IrPt2NiSi4 (space group Pm) by PET-OMat-S (machine-learned potential) -> formation energy from the elements -0.64 eV/atom
CoK2Mn2O4 (space group C2/c, #15) by PBE+U -> formation energy from the elements -1.67 eV/atom
AlGa2O6Sc (space group R3, #146), R3 ordering, 54% unlike pairs by revPBE (remark: doubtful: it includes the strain energy of another functional's geometry) -> formation energy from the elements -2.34 eV/atom
ordered Sr0.5Ca0.5F2 (space group R-3m, #166) by PET-MAD-S 1.6+D3(BJ) (machine-learned potential) -> formation energy from the elements -4.30 eV/atom
cubic YOF (space group F-43m) by DFT (PBEsol) -> formation energy from the elements -3.91 eV/atom [lab value: YOF (R-3m): formation enthalpy = -1235 kJ/mol (powder, 298 K, oxide melt drop solution calorimetry)]
Cl8Hf3Na2 (space group R3m, #160) by revTPSS (remark: doubtful: it includes the strain energy of another functional's geometry) -> formation energy from the elements -1.51 eV/atom
Hf4AlGeC2 (space group P-6m2) by PET-OMat-S (machine-learned potential) -> formation energy from the elements -0.79 eV/atom
Al4Rh (space group I4/m, #87) by DFT (PBEsol) -> formation energy from the elements -0.41 eV/atom